Computed values

Formula; Symmetry; Case; Method; Result; experiment
Ni2SiO4; Fd-3m; -; HSE; "calculated largest energy gap near the Fermi level 4.653 eV; calculated electronic gap between occupied and empty levels 4.653 eV; maximum atom-resolved spin moment 1.742 μ_B"; Ni2SiO4 (Pnma): ordered moment = 2.08 μB (for Ni, the larger of two sites' moments, at 2 K, by neutron diffraction, on a powder)
Al4TiGeO10; Amm2, No. 38; Se on the O site (Se_O) (next to 2 Al and 1 Ti), substitution level 1/30; LDA; "calculated largest energy gap near the Fermi level 2.039 eV; calculated electronic gap between occupied and empty levels 2.039 eV"; -
Mg4Sn3Ge3O16; P3m1, No. 156; neutral H interstitial (H_i), supercell of 26 atoms; HSE; "calculated largest energy gap near the Fermi level 3.540 eV; calculated electronic gap between occupied and empty levels 0.000 eV"; -
Mg2CdTe3; Cc, No. 9; Bi on the Te site (Bi_Te) (site 1 of 3), substitution level 1/18; RS-DDH; "calculated largest energy gap near the Fermi level 1.174 eV; calculated electronic gap between occupied and empty levels 0.993 eV; total spin moment ms of the cell 1 μ_B; maximum atom-resolved spin moment 0.322 μ_B"; -
Y2CoNiO6; R-3; -; HSE; "calculated largest energy gap near the Fermi level 2.158 eV; calculated electronic gap between occupied and empty levels 2.158 eV; maximum atom-resolved spin moment 1.661 μ_B"; -
HP2-SiS2; P21/c; -; r2SCANh; "calculated largest energy gap near the Fermi level 3.911 eV; calculated electronic gap between occupied and empty levels 3.911 eV"; -
YInSe2; R-3m, No. 166; Ba on the Y site (Ba_Y), substitution level 1/7; HSE; "calculated largest energy gap near the Fermi level 1.251 eV; calculated electronic gap between occupied and empty levels 0.000 eV"; -
zinc-blende aluminum nitride; -; -; GGA-PBEsol; "calculated largest energy gap near the Fermi level 3.192 eV; calculated electronic gap between occupied and empty levels 3.192 eV"; band gap = 5.34 eV (zincblende)